First-principles data

Mn2Ba2S5 (space group C2/m); r²SCAN; ⟨q_Bader⟩(Ba) 1.51 e; ⟨q_Bader⟩(Mn) 1.27 e; ⟨q_Bader⟩(S) -1.11 e
Ga3Ca4Si (space group Pmm2); r²SCAN; mean Bader atomic volume of calcium 15.9 Å3; mean Bader atomic volume of gallium 35.0 Å3; mean Bader atomic volume of silicon 36.6 Å3
Al2Ir2Y (space group I4/mmm), iridium-193 Mössbauer spectra; r²SCAN; Ir isomer shift δ (vs. Ir metal) 1.66 mm/s
Rh4La3Ge4 (space group I-43m); r²SCAN; plasma energy 1.92 eV; RMS Fermi velocity 1.95 ×10⁵ m/s; interconnect figure of merit ρλ 28.6 ×10⁻¹⁶ Ω m²; transport spin polarisation 72 %
Pt2PdMg3Y3 (space group P-62m); r²SCAN; principal EFG component Vzz at the Pd site 3.27 ×10²¹ V/m²; EFG asymmetry (Pd) 0.00; abs(CQ) for Pd 52.3 MHz; position of the highest-frequency peak in the palladium NQR spectrum 15.7 MHz
Zn2PdMg3 (space group P4/mmm); r²SCAN; spectral reflectance R(λ) at 450 nm 80 %; spectral reflectance R(λ) at 550 nm 81 %; spectral reflectance R(λ) at 633 nm 86 %; spectral reflectance R(λ) at 650 nm 86 %
Hf4IrAs (space group P4/mcc); r²SCAN; volume per atom 19 Å^3/atom
MoWNb2 (space group P4/mmm); r²SCAN; calculated energy gap 0.0 eV
In3MgNa3Cl8 (space group R-3m); r2SCAN+rVV10; E_hull 52 meV per atom; cohesive energy of the solid 3.23 eV per atom; ρ 2.98 g/cm3
C13H19ClO4 (space group P2_1); HSE06; calculated lowest direct bandgap 5.80 eV; calculated Eg (with SOC) 5.80 eV
dhcp Gd; r²SCAN; volume per atom 34 Å^3/atom [experiment: Gd (Im-3m): volume = 33.22 Å³/atom (diffraction)]
TaCo3Zn2 (space group Cmmm); r²SCAN; volume per atom 13 Å^3/atom